Crystal  Space group  Case  Functional  Remark  Volume per atom [Å³/atom]  lab value
InGa  P2$_1$/m  -  BEEF-vdW  -  24.3  -
cubic CdSe  F$\bar{4}$3m  uniaxial [111] strain of -1.5%  PBEsol  -  28.1  unstrained CdSe (P63mc): volume 28.05 Å³/atom (diffraction)
Hg$_3$As$_2$I$_2$  P$\bar{1}$  -  HSE06+D3(BJ)  -  29.8  -
YZrSnC  P6$_3$mc  -  HSE06  -  19.8  -
DyTi$_2$Co$_2$  I4/mmm  uniaxial [100] strain of +0.75%  PBEsol  -  16.3  -
Sr$_2$Pd$_3$Ge  R$\bar{3}$m  -  SevenNet-l3i5 (machine-learned potential)  -  20.9  -
CrB-type VB  -  -  r2SCAN  -  9.0  volume 9.16 Å³/atom (295 K, diffraction)
P$_2$S$_3$  P2$_1$/c  -  r2SCAN+D3(BJ)-ATM  -  22.9  -
CoPdNi$_4$  F$\bar{4}$3m  -  HSE06  doubtful  12.6  -
Sc$_3$NiCu$_2$  Cmmm  biaxially strained by -3% in the (001) plane  r2SCAN+rVV10  -  15.8  -
NbWMoSi6  Fmm2  -  LDA  -  13.5  -
Fe2Al3  P-3m1  -  r2SCAN  -  14.6  -
Ta$_3$In  Pm$\bar{3}$n  pressurized to 6 GPa  HSEsol+SOC  -  17.6  -
Si2SeS3  P21  -  rVV10  -  24.2  -
BaO$_2$  Immm  -  r2SCAN  -  18.3  BaO2 (I4/mmm): volume 16.52 Å³/atom (diffraction)
KSeAsS  Cc  -  MACE-MPA-0 (machine-learned potential)  -  33.8  -
ZrCuSi2  P4/nmm  -  PBEsol  -  15.1  -
Lu$_2$O$_2$S  P$\bar{3}$m1  -  PBEsol  -  15.1  -
Ti$_4$Fe  I4/m  pressurized to 3 GPa  HSE06  -  15.0  -
HfTa$_2$NbC$_4$  Pmmm  -  SG4  -  11.2  -
GdIr  P6$_3$/mmc  -  HISS  -  22.9  -
AlHfZn$_4$  P6/mmm  -  r2SCAN  -  15.6  -
tetragonal perovskite PbTiO$_3$  -  biaxially strained by +3% in the (110) plane  r2SCAN  -  13.6  unstrained PbTiO3 (P4mm): volume 12.63 Å³/atom (diffraction)
Li$_2$InGaSeTe$_3$  P1  pressurized to 6 GPa  HSE06  -  22.2  -